DFT results

With HSE06+D3(BJ), we obtain for a neutral In monovacancy (VIn) (site 4 of 7) in triclinic In7GaSe6S2 in P1 (32-atom cell) a computed maximum bandgap in the neighbourhood of the Fermi energy of 1.229 eV and a computed electronic gap between occupied and empty levels of 0.000 eV.
Calculations on Se incorporated on the As sublattice (SeAs) (site 2 of 4) in monoclinic BaIn2As2 in P2/m (12.5% Se) with HSE06 yield a computed maximum bandgap in the neighbourhood of the Fermi energy of 0.239 eV and a computed electronic gap between occupied and empty levels of 0.000 eV.
With DD-r2SCANH, we obtain for cubic Mg2Si in Fm-3m a computed maximum bandgap in the neighbourhood of the Fermi energy of 0.700 eV and a computed electronic gap between occupied and empty levels of 0.700 eV. In the lab, it shows a band gap of 0.77 eV (antifluorite, 0 K, indirect).
With HSE06, we obtain for neutral Na on the Ag site (NaAg) in tetragonal Na2AgPO4 in I-42m (32-atom cell) a computed maximum bandgap in the neighbourhood of the Fermi energy of 3.483 eV and a computed electronic gap between occupied and empty levels of 3.483 eV.
Calculations on trigonal GeBi4STe6 in P-3m1 with DD-RSH-CAM yield a computed maximum bandgap in the neighbourhood of the Fermi energy of 0.616 eV and a computed electronic gap between occupied and empty levels of 0.616 eV.
Calculations on Be incorporated on the Mg sublattice (BeMg) (4-fold site) in trigonal Mg3Nb6O11 in P-3m1 (1 in 9) with DD-r2SCANH yield a computed maximum bandgap in the neighbourhood of the Fermi energy of 1.479 eV and a computed electronic gap between occupied and empty levels of 1.479 eV.
With evGW0@r2SCAN, we obtain for Sb substituting for Si (site 1 of 2) in two-layer pseudowollastonite (CaSiO3) in C2/c (1 in 6) a computed maximum bandgap in the neighbourhood of the Fermi energy of 3.457 eV and a computed electronic gap between occupied and empty levels of 3.457 eV.
Calculations on a neutral Cl monovacancy (VCl) (4-fold site) in tetragonal KMgCl3 in P4/mbm (40-atom cell) with HSE06 yield a computed maximum bandgap in the neighbourhood of the Fermi energy of 4.154 eV, a computed electronic gap between occupied and empty levels of 1.139 eV, a total magnetization of the cell of 1 Bohr magnetons and a highest spin magnetic moment among all atomic sites of 0.063 Bohr magnetons.
Calculations on Lu incorporated on the La sublattice (LuLa) in rhombohedral La2Y2Zr3O12 in R-3 (1 in 4) with HSE06 yield a computed maximum bandgap in the neighbourhood of the Fermi energy of 5.705 eV and a computed electronic gap between occupied and empty levels of 5.705 eV.
Calculations on Ga incorporated on the Si sublattice (GaSi) in tetragonal Ag2ZnSiTe4 in I-4 (1 in 5) with r2SCAN+D4 yield a computed maximum bandgap in the neighbourhood of the Fermi energy of 1.075 eV and a computed electronic gap between occupied and empty levels of 0.000 eV.
With r2SCAN+rVV10, we obtain for Ni incorporated on the Mo sublattice (NiMo) in tetragonal La2MoO6 in I41/acd (1 in 4) a computed maximum bandgap in the neighbourhood of the Fermi energy of 2.052 eV and a computed electronic gap between occupied and empty levels of 0.394 eV. In the lab, La2MoO6 (I41/acd) shows an optical gap of 3.65 eV (at an unstated temperature, by reflection spectroscopy, on a powder).
With r2SCANh, we obtain for SnGe8Si3 in C2 a computed maximum bandgap in the neighbourhood of the Fermi energy of 0.880 eV and a computed electronic gap between occupied and empty levels of 0.880 eV.
Calculations on Mo incorporated on the vanadium sublattice (Mo_V) in tetragonal MgVO2 in I41/amd (1 in 8) with LC-ωPBE yield a computed maximum bandgap in the neighbourhood of the Fermi energy of 7.299 eV, a computed electronic gap between occupied and empty levels of 7.299 eV, a total magnetization of the cell of 1 Bohr magnetons and a highest spin magnetic moment among all atomic sites of 2.389 Bohr magnetons.
Calculations on a neutral Hg monovacancy (VHg) in monoclinic Hg2WO4 in C2/c (28-atom cell) with DD-RSH-CAM yield a computed maximum bandgap in the neighbourhood of the Fermi energy of 2.627 eV and a computed electronic gap between occupied and empty levels of 2.627 eV.
Calculations on S incorporated on the O sublattice (SO) (site 2 of 4) in monoclinic SrBi2O4 in C2/m (1 in 16) with PBEsol yield a computed maximum bandgap in the neighbourhood of the Fermi energy of 2.497 eV and a computed electronic gap between occupied and empty levels of 2.497 eV.
With r²SCAN, we obtain for neutral Se on the S site (SeS) (site 3 of 3) in triclinic In5GaSe3S3 in P1 (36-atom cell) a computed maximum bandgap in the neighbourhood of the Fermi energy of 1.084 eV and a computed electronic gap between occupied and empty levels of 1.084 eV.